We ran r²SCAN on an In3Au3Ba(001) slab (Pmmn, #59) (remark: on the Ba side of (001), N next to Ba, H to Au) and found that its NH3 dissociated-state energy with the fragments next to each other (r2SCAN meta-GGA) is -0.51 eV.
When TiV3C2As2 (P3m1) is calculated with PBEsol, the average volume per atom is 11.8 Å^3/atom.
We ran HSE06 with spin-orbit coupling where it matters, at 300 K on tetragonal AgTmTe2 (remark: without spin-orbit coupling) and found that its density of states effective mass of holes calculated with the HSE06 hybrid functional is 0.38 m0.
When a NbBa3O6(01-1) slab (P1, #1) is calculated with r²SCAN, the surface energy per unit area is 0.53 J/m2.
We ran r2SCAN+rVV10 on NiSb15Si16Te48 (R3) and found that its average volume per atom is 31.9 Å^3/atom.
We ran r²SCAN on fluorite-type LuH2 (Fm-3m) and found that its enthalpy of formation is -0.76 eV/atom. In the lab, it shows a formation enthalpy of -49.5 kcal/mol (from dissociation pressures).
We ran the study of a defect (r2SCAN, against HSE06's band edges) on Sr on Y's site in Gd2S3-type Y2O3 (Pnma) and found that its E_form (mid-gap Fermi level, growth conditions favoring the defect) is 0.57 eV.
We ran HSE06 on Bi2TbO4Br (P4/mmm, #123) (remark: 4f levels left out) and found that its calculated direct gap Eg^dir is 2.82 eV and its calculated Eg (with SOC) is 2.06 eV.
We ran r2SCAN, from the Fermi surface on Rh2HfGd (P4/mmm, #123) and found that its mean free-carrier plasma frequency ωpl is 4.90 eV.
We ran r²SCAN on wurtzite ZnSe and found that its bulk modulus K is 65 GPa. As measured, ZnSe (F-43m) has a bulk modulus of 64.9 GPa (polycrystal, ultrasonic pulse-echo overlap).
When ZnLiP (F-43m, #216) is calculated with an optimally tuned hybrid with spin-orbit coupling, the calculated bandgap is 2.01 eV. Experimentally, ZnLiP (F-43m) has a band gap of 2.04 eV (half-Heusler).
When Zr3TeCl7 (P-3m1, #164) is calculated with HSE06, the calculated direct gap Eg^dir is 1.86 eV and the calculated Eg (with SOC) is 1.11 eV.
We ran HSE06 on Ga2SiTe (I-42d, #122) and found that its total magnetic moment per atom is 0.00 Bohr magnetons per atom.
When a Nd3N2SeBr(201) slab (Pnma, #62) is calculated with r2SCAN+D4, the surface energy per unit area is 0.62 J/m2.
We ran r²SCAN on Rh3Gd (Pm-3m, #221) and found that its average volume per atom is 16.4 Å^3/atom.
When CdGeO3 (C2/c, #15) is calculated with r2SCAN, with faces that a learned potential relaxed and DFT didn't, the formation energy of a 5 nm nanoparticle from MLIP-relaxed slabs (no DFT relaxation) is -1.537 eV/atom.
We ran r2SCAN, against HSE06's band edges on N on O's site in Zn2Ti3O8 (P4332) and found that its defect-related photoluminescence (PL) peak energy is 1.23 eV and its classical carrier capture barrier ΔEb is 0.32 eV.
We ran r²SCAN on Ir5CoSc2B2 (P4/mbm, #127) and found that its modulus of rigidity is 112 GPa and its E-modulus is 292 GPa.
We ran PBEsol ΔSCF, scaled to measurement on MgY2S4 (Pnma, #62) and found that its estimated lowest 4f→5d absorption energy of Ce³⁺ is 2.74 eV.
When GdLiTe2 (R-3m, #166) is calculated with r²SCAN (remark: the magnetic order is undecided), the total magnetic moment per atom is 1.75 Bohr magnetons per atom.
We ran r²SCAN on monoclinic MoRb2O4 and found that its depth of the electron polaron state below the conduction band minimum is 2.19 eV and its electron self-trapping energy is 0.93 eV.
We ran r²SCAN on ordered Ta0.25Nb0.75VO5 (Pm, #6) and found that its density is 3.54 g cm⁻³, its ΔE vs. competing phases is 0 meV per atom and its E_coh per atom is 6.42 eV/atom.
We ran RPA, on RPBE's structures on the (210) surface of TiGe (Pnma) (sites: 1) and found that its RPA adsorption energy of H is -0.04 eV, its RPA adsorption energy of N is -0.54 eV and its hydrogen adsorption energy minus nitrogen adsorption energy within the random-phase approximation (RPA) is 0.49 eV.
We ran r2SCAN+U on Nb8Co7NiLa8Ca8O48 (P1, #1) and found that its total magnetic moment per atom is 0.01 Bohr magnetons per atom.
We ran r2SCAN+rVV10 on FeLi2I4 (Pnma, #62) and found that its total magnetic moment per atom is 0.00 Bohr magnetons per atom.
When a Co6Si2B(11-21) slab (P-62m, #189) is calculated with r²SCAN, the E_ads(O) from r2SCAN is -1.114 eV.
We ran HSE06 on NiHg2TeO6 (R-3, #148) and found that its calculated direct gap Eg^dir is 1.81 eV and its calculated Eg (with SOC) is 1.81 eV.
We ran r²SCAN on Fe31Ge (Fm-3m, #225) and found that its modulus of rigidity is 63 GPa and its E-modulus is 170 GPa.
When Nb6Mn3O11 (P-3m1, #164) is calculated with r2SCAN+U (remark: the magnetic order is undecided), the largest local moment is 4.21 μ_B, the saturation magnetic polarisation Js is 0.00 T and the ferromagnetic stabilization energy relative to the lowest competing magnetic order is -29 meV per magnetic atom.
When V4CaO8 (C2/m, #12) (element: O, u: V 3) is calculated with r2SCAN+U with 3 eV on V, the surface oxygen vacancy formation energy is 3.05 eV.
When an InY2(210) slab (Pnma, #62) is calculated with r²SCAN, the WF is 3.61 eV.
When TbCsS2 (P63/mmc, #194) is calculated with rev-vdW-DF2 (remark: 4f moments left out), the total magnetic moment per atom is 0.00 Bohr magnetons per atom.